Simulation summary

tetragonal WO3 (P4/ncc) by HSE06 -> calculated smallest direct gap 2.166 eV [lab value: WO3 (P21/c): smallest direct gap 3.5 eV (direct optical gap, photoelectrochemical)]
La3Ti2N3O4 (I-4m2) by PBEsol0 -> calculated smallest direct gap 2.924 eV
rubidium tetrachloropalladate (P4/mmm, No. 123), same cell size and shape as Cs₂PdCl₄ by HSE06@PBE -> calculated smallest direct gap 3.295 eV
zinc orthotellurate (R3, No. 146), same cell size and shape as Ni₃TeO₆ by PBE -> calculated smallest direct gap 1.421 eV
GeHfO₃ (Amm2, No. 38) by HSE03 -> calculated smallest direct gap 4.002 eV
zinc metaphosphate (C2/c, No. 15) by RPBE -> calculated smallest direct gap 4.966 eV
BaCa₂F₆ (barium calcium fluoride) (P-3m1, No. 164), -0.8% isotropic strain within the (0001) plane by HSE06@PBE -> calculated smallest direct gap 8.961 eV
W2Mo2S3Se5 (Pm), +2.4% biaxial strain in the (001) plane by PBE+D3(BJ) -> calculated smallest direct gap 1.195 eV
InGaAlP₃ (indium gallium aluminum phosphide) (P3m1, No. 156), +3% [0001]/[11-20] shear strain by HSE06@PBE -> calculated smallest direct gap 1.727 eV
TlInSeTe (Ima2, No. 46) by PBE -> calculated smallest direct gap 0.401 eV
ScIn₂GaN₄ (scandium indium gallium nitride) (Cm, No. 8), -1.5% isotropic strain within the (001) plane by HSE06 -> calculated smallest direct gap 2.110 eV
Y₂InGaO₆ (yttrium indium gallium oxide) (R3, No. 146), at 8 GPa by WC -> calculated smallest direct gap 3.075 eV
LaTeCl (P4/nmm, No. 129), -3.6% [110] uniaxial strain by GW (G0W0 from PBE) -> calculated smallest direct gap 1.168 eV
CdZn3S4 (P3m1), +1.5% biaxial strain in the (10-10) plane by HSE06@PBE -> calculated smallest direct gap 2.348 eV [lab value: Cd0.25Zn0.75S (alloy, P63mc): band gap 3.2 eV (film, optical absorption)]
wurtzite silicon carbide, +1.5% isotropic strain within the (10-10) plane by HSE06@PBE -> calculated smallest direct gap 5.004 eV [lab value: unstrained SiC (cubic, F-43m): smallest direct gap 6.0 eV (300 K)]
Cs3Cl2Br (Immm), -1.2% uniaxial strain along [100] by PBE -> calculated smallest direct gap 4.489 eV
BiAsO4 (I-4) by HSE06@PBE -> calculated smallest direct gap 4.688 eV
GaAl₄N₅ (gallium aluminum nitride) (Imm2, No. 44) by HSE06@PBE -> calculated smallest direct gap 4.470 eV
MgZnO₂ (magnesium zinc oxide) (Pmmn, No. 59) by HSE06@PBE -> calculated smallest direct gap 3.790 eV [lab value: MgZnO2 (alloy, P63mc): band gap 4.5 eV (film)]
Mg3Zn3S5Se (P3m1), -2.25% uniaxial strain along [11-20] by HSE06@PBE -> calculated smallest direct gap 2.782 eV
lanthanum tantalate (Cmmm, No. 65) by HSE06 -> calculated smallest direct gap 3.967 eV
antiperovskite Sr₃NBi by HSE06 -> calculated smallest direct gap 0.895 eV [lab value: band gap 0.89 eV (powder, diffuse reflectance)]
CdSnO2 (P4mm), at 4.5 GPa by HSE06@PBE -> calculated smallest direct gap 1.705 eV
Al₄P₂AsSb (Pmm2, No. 25) by HSE06@PBE -> calculated smallest direct gap 1.348 eV